Boltzmann equation in r2SCAN predicts that rocksalt BaS (temperature: 300) has a mean lattice thermal conductivity in r2SCAN at 300 K of 7.6 W/(m K), a lattice thermal conductivity in its worst direction at 300 K by the Boltzmann equation in r2SCAN of 7.58 W/(m K), a ratio of the best direction's lattice thermal conductivity to the worst's at 300 K by the Boltzmann equation in r2SCAN of 1.00, a mean width of the phonons, as a share of their frequency, at 300 K by the Boltzmann equation in r2SCAN of 2.90 % and a share of the lattice thermal conductivity that is tunnelling between modes at 300 K by the Boltzmann equation in r2SCAN of 1.00 %.
r2SCAN+U gives FeMn2KO6 (space group No. 12) a formation energy of -1.89 eV per atom.
r2SCAN+rVV10 gives Ni2SbTe2 (space group No. 194) a bulk modulus of 55 GPa.
r2SCAN meta-GGA predicts that a (100) slab of Ga2HgSiP4 (space group No. 82) has a surface energy of 0.76 J/m².
r2SCAN+rVV10 gives In4Rh3Ru (space group No. 146) a shear modulus of 49 GPa and a Young's modulus of 135 GPa.
GGA-PBEsol gives Bi2Mn2K (space group No. 139) a phonon-limited resistivity at 300 K along the best direction of 192.18 μΩ cm, a size of the mean spin polarisation of a current that phonons alone scatter of 0.00 % and a largest spin polarisation along any direction of a current that phonons alone scatter of 0.00 %.
r2SCAN+rVV10 predicts that ScSbO3 (space group R-3) has a formation energy of -2.63 eV per atom.
r2SCAN meta-GGA gives GaMn6TmGe5 (space group No. 35) a density of 7.66 g/cm³, an energy above competing phases of 38 meV/atom and a states at Fermi level of 0.41 per eV per atom.
Slack's formula on r2SCAN's elastic constants gives W2ZrN4 (space group No. 9) a lattice thermal conductivity at 300 K by Slack's formula of 13.3 W/(m K).
phonons alone in PBEsol, with the spins held in order, at 300 K predicts that L10 PdNi (space group No. 123) has a phonon-limited resistivity at 300 K of 2.86 μΩ cm and a phonon-limited mean free path of electrons at 300 K of 49.9 nm.
HSE06 hybrid DFT predicts that Sn2Ag2Ge3P6 (space group No. 121) has a theoretical least direct gap of 0.63 eV.
r2SCAN+rVV10 predicts that NbKS2 (space group No. 194) has a bulk modulus of 82 GPa.
r2SCAN meta-GGA gives a (010) slab of Rb2Se2O7 (space group No. 15) a surface energy of 0.19 J/m².
ensemble Monte Carlo (on r2SCAN's valleys corrected by HSE06) predicts that Hg2Zn3Se5 (space group C2) (bands: hse06, direction: fastest, kelvin: 300, field: 100, length: 50) has a mean velocity of electrons over their first 50 nm at 100 kV/cm of 4.32 10⁷ cm/s and an electron mobility along the field by Monte Carlo of 1300 cm²/(V s).
G0W0 from r2SCAN (with r2SCAN's spin-orbit coupling added) gives Na4CdP2 (space group Pmn21) a theoretical least direct gap by G0W0 with spin-orbit coupling of 0.92 eV and a theoretical excess of the least direct gap over the band gap by G0W0 with spin-orbit coupling of 0.00 eV.
GGA-PBEsol gives CdAg2GeS4 (space group No. 121) (temperature: 300) a lattice thermal conductivity along c at 300 K by the Boltzmann equation in PBEsol of 0.75 W/(m K).
Boltzmann equation in the hybrid HSE06 gives AgB3O5 (space group No. 33) (temperature: 300) a mean lattice thermal conductivity at 300 K by the Boltzmann equation in HSE06 of 1.53 W/(m K), a lattice thermal conductivity in its worst direction at 300 K by the Boltzmann equation in HSE06 of 1.14 W/(m K), a ratio of the best direction's lattice thermal conductivity to the worst's at 300 K by the Boltzmann equation in HSE06 of 1.85, a mean width of the phonons, as a share of their frequency, at 300 K by the Boltzmann equation in HSE06 of 3.40 % and a share of the lattice thermal conductivity that is tunnelling between modes at 300 K by the Boltzmann equation in HSE06 of 29.01 %.
the Boltzmann equation for a metal (on r2SCAN's electron-phonon coupling, with PBEsol's spin-orbit correction) predicts that Ra2N (space group No. 166) (spin-orbit: if heavy) has a phonon-limited resistivity at 300 K in r2SCAN, with any correction for spin-orbit coupling of 49.50 μΩ cm, a phonon-limited resistivity at 300 K along the best direction of 35.82 μΩ cm, a ratio of the highest to the lowest resistivity by direction of 5.85, a mean free path of electrons at 300 K in r2SCAN, with any correction for spin-orbit coupling of 13.4 nm, a Drude lifetime of the electrons at 300 K in r2SCAN, with any correction for spin-orbit coupling of 21.6 fs and a resistivity at 300 K of a square wire 8 nm wide in r2SCAN, with any correction for spin-orbit coupling of 66.7 μΩ cm.
HSE06 hybrid DFT gives KNa4Ca4V4O16F (space group I-4) a theoretical least direct gap of 5.50 eV.
HSE06 hybrid DFT gives In6WO12 (space group R-3) a theoretical band gap of 3.70 eV.
r2SCAN+U gives V4Hf3O16 (space group No. 2) (treated as non-magnetic) a theoretical band gap of 2.23 eV.
r2SCAN meta-GGA gives a (20-21) slab of GaPt (space group No. 191) a work function of 4.67 eV.
r2SCAN meta-GGA predicts that a (0001) slab of Tc7OsN4 (space group No. 194) has a surface energy of 1.80 J/m².
r2SCAN+DMFT at 600 K with no U on the anions predicts that ilmenite-type MnNiO3 (double counting: following, bands: r2scan, kelvin: 600, wavelength: 633) has a gap of the paramagnet in DMFT's optics of 1.9 eV. Measurements on MnNiO3 (rhombohedral, R-3) find a band gap of 2.2 eV (nanostructure, UV-visible absorption).
r2SCAN+rVV10 gives PHF4 (space group Cmcm) a volume of 11.8 Å³ per atom.
HSE06+D3 gives Sn3LaKTe5 (space group No. 160) a theoretical least direct gap of 1.03 eV, a density of 5.88 g/cm³ and an energy above competing phases of 31 meV/atom.
Boltzmann equation in PET-OMat, on a structure that the potential relaxed and DFT didn't gives AlGaNiO4 (space group No. 74) (temperature: 300) a mean lattice thermal conductivity at 300 K by the Boltzmann equation in a learned potential of 33.12 W/(m K), a lattice thermal conductivity in its best direction at 300 K by the Boltzmann equation in a learned potential of 34.70 W/(m K), a lattice thermal conductivity in its worst direction at 300 K by the Boltzmann equation in a learned potential of 31.07 W/(m K), a ratio of the best direction's lattice thermal conductivity to the worst's at 300 K by the Boltzmann equation in a learned potential of 1.12, a mean lattice thermal conductivity with one isotope of each element at 300 K by the Boltzmann equation in a learned potential of 33.80 W/(m K) and a mean width of the phonons, as a share of their frequency, at 300 K by the Boltzmann equation in a learned potential of 0.81 %.
phonons at Γ and the response to a field (r2SCAN+rVV10) gives BiAgNa2 (space group No. 63) (temperature: 600, bands: hse06, carriers: electrons, doping: 19) a static permittivity, as AMSET was given it of 18.5 and a polar phonon's effective energy of 18 meV.
r2SCAN meta-GGA gives NbTa3Tl2O11 (space group No. 15) a magnetic moment of 0.00 μB per atom.
r2SCAN+rVV10 gives Pb3Bi2Te6 (space group P3112) a shear modulus of 22 GPa and a Young's modulus of 53 GPa.
r2SCAN+rVV10 predicts that InSb (remark: without spin-orbit coupling) has a theoretical band gap of 0.08 eV. Experiment gives InSb (F-43m) a band gap of 0.18 eV (sphalerite, at Γ).
r2SCAN meta-GGA predicts that IrNiLa2B2 (space group No. 4) has a phonon-limited resistivity at 300 K of 147.5 μΩ cm.